First-principles data

When ZrHfSe2Te2 [P2/m] is calculated with rVV10 (remark: without LO-TO splitting), the highest-frequency Γ mode without LO–TO splitting is 214 cm-1.
When Bi2 O2 Se1 [I4/mmm, #139] (uniaxially strained by +1.5% along [001]) is calculated with DFT (PBEsol) (remark: without LO-TO splitting), the highest-frequency Γ mode without LO–TO splitting is 434 cm-1.
We ran r2SCAN meta-GGA on Cd2 Pb2 S3 Te1 [Cm, #8] (+1.6% [010] uniaxial strain, lateral dimensions fixed) (remark: doubtful: this method may have relaxed the cell to another structure than the given one; without LO-TO splitting) and found that its highest-frequency Γ mode without LO–TO splitting is 228 cm-1.
When Al2 Mn1 [P6/mmm, #191] is calculated with HSE06 hybrid DFT (remark: not the ground state; without LO-TO splitting), the highest-frequency Γ mode without LO–TO splitting is 348 cm-1.
When Ge1 Si3 Zr8 [P422, #89] is calculated with PET-OMat-S (machine-learned potential) (remark: without LO-TO splitting), the highest-frequency Γ mode without LO–TO splitting is 330 cm-1.
We ran r2SCAN meta-GGA on Al1 Ga4 N5 [I-4m2, #119] (remark: without LO-TO splitting) and found that its highest-frequency Γ mode without LO–TO splitting is 783 cm-1.
When Pd2 Si1 [R-3m, #166] is calculated with MACE-MPA-0 (machine-learned potential) (remark: without LO-TO splitting), the highest-frequency Γ mode without LO–TO splitting is 301 cm-1.
We ran PET-MAD-S 1.6 (machine-learned potential) on Al1 As1 In3 N2 P1 [P1, #1] (-3% [001] uniaxial strain, lateral dimensions fixed) (remark: without LO-TO splitting) and found that its highest-frequency Γ mode without LO–TO splitting is 674 cm-1.
We ran r2SCAN meta-GGA on Mg2 Sn2 Sr1 [I4/mmm, #139] (uniaxially strained by +2.4% along [110]) (remark: without LO-TO splitting) and found that its highest-frequency Γ mode without LO–TO splitting is 251 cm-1.
We ran HSE06 hybrid DFT on Ag1 Ga2 Y3 [P4/mmm, #123] (remark: without LO-TO splitting) and found that its highest-frequency Γ mode without LO–TO splitting is 163 cm-1.
When Al2 La1 Zn3 [P6/mmm, #191] is calculated with PET-OMat-S (machine-learned potential) (remark: without LO-TO splitting), the highest-frequency Γ mode without LO–TO splitting is 302 cm-1.
We ran DFT-LDA on PtAs2 [C2/c] (remark: without LO-TO splitting) and found that its highest-frequency Γ mode without LO–TO splitting is 296 cm-1.
When Mg2 P2 Sr1 [P-3m1, #164] is calculated with r2SCAN meta-GGA (remark: without LO-TO splitting), the highest-frequency Γ mode without LO–TO splitting is 313 cm-1.
When As1 Ga1 O3 [R3m, #160] is calculated with SevenNet-0+D3(BJ) (machine-learned potential) (remark: without LO-TO splitting), the highest-frequency Γ mode without LO–TO splitting is 743 cm-1.
Experimentally, BeBr2 (Ibam) has a highest zone-centre phonon of 585 cm⁻¹ (powder, Raman spectroscopy). We ran rev-vdW-DF2 on α-BeBr2 (remark: without LO-TO splitting) and found that its highest-frequency Γ mode without LO–TO splitting is 581 cm-1.
When Mo3S4Se2 [P3m1] (on the lattice of Zr3S4Se2) is calculated with r2SCAN+rVV10 (remark: without LO-TO splitting), the highest-frequency Γ mode without LO–TO splitting is 289 cm-1.
We ran r2SCAN meta-GGA on Ga1 Ge1 Mn1 [P4/nmm, #129] (ε_biax = -2.4% in the (100) plane) (remark: without LO-TO splitting) and found that its highest-frequency Γ mode without LO–TO splitting is 274 cm-1.
We ran MACE-MPA-0 (machine-learned potential) on MoCuAl [Imma] (remark: without LO-TO splitting) and found that its highest-frequency Γ mode without LO–TO splitting is 429 cm-1.
We ran PET-MAD-S 1.6 (machine-learned potential) on Ba3 Ge16 Sr5 [Pm, #6] (remark: without LO-TO splitting) and found that its highest-frequency Γ mode without LO–TO splitting is 289 cm-1.
We ran r2SCAN+D3(BJ) on Se6 Sn1 Ta1 Ti1 [P3m1, #156] (ε_biax = -2% in the (10-10) plane) (remark: without LO-TO splitting) and found that its highest-frequency Γ mode without LO–TO splitting is 307 cm-1.
When Lu1 Na1 O6 Sb2 [R3, #146] is calculated with SevenNet-l3i5 (machine-learned potential) (remark: without LO-TO splitting), the highest-frequency Γ mode without LO–TO splitting is 638 cm-1.
We ran rVV10 on C2 Co1 N2 S2 [C2/m, #12] (remark: doubtful; without LO-TO splitting) and found that its highest-frequency Γ mode without LO–TO splitting is 2112 cm-1.
When Fe4 Ru1 V1 [F-43m, #216] (in the unit cell of TaRuFe4) is calculated with r2SCAN meta-GGA (remark: doubtful; without LO-TO splitting), the highest-frequency Γ mode without LO–TO splitting is 435 cm-1.
We ran BEEF-vdW on Co1 Ti2 [I4/mcm, #140] (remark: without LO-TO splitting) and found that its highest-frequency Γ mode without LO–TO splitting is 285 cm-1.
When D022 TaPt3 [I4/mmm] is calculated with HSE06 hybrid DFT (remark: without LO-TO splitting), the highest-frequency Γ mode without LO–TO splitting is 175 cm-1.
When Pb7 Sn3 [C2/m, #12] (in the unit cell of In7Sn3) is calculated with DFT (PBEsol) (remark: without LO-TO splitting), the highest-frequency Γ mode without LO–TO splitting is 110 cm-1.
When wurtzite MgSe [P63mc] (-1.5% biaxial strain in the (10-10) plane) is calculated with DFT (PBEsol) (remark: without LO-TO splitting), the highest-frequency Γ mode without LO–TO splitting is 290 cm-1.
When OsSi4Sb4 [P1] is calculated with DFT (PBEsol) (remark: without LO-TO splitting), the highest-frequency Γ mode without LO–TO splitting is 416 cm-1.
When Ca2Ir3Si [R-3m] is calculated with HSE06 hybrid DFT (remark: without LO-TO splitting), the highest-frequency Γ mode without LO–TO splitting is 295 cm-1.
When Al3 Bi2 Ga1 Sb2 [Fmm2, #42] is calculated with CAM-B3LYP+SOC (remark: without LO-TO splitting), the highest-frequency Γ mode without LO–TO splitting is 330 cm-1.
We ran r2SCAN meta-GGA on K1 Nb1 O6 Y2 [C2/m, #12] (in the unit cell of KLa2NbO6) (remark: without LO-TO splitting) and found that its highest-frequency Γ mode without LO–TO splitting is 757 cm-1.
When As2 O8 Pt1 Sr1 [C2/m, #12] (in the unit cell of BaPtAs2O8) is calculated with r2SCAN meta-GGA (remark: without LO-TO splitting), the highest-frequency Γ mode without LO–TO splitting is 908 cm-1.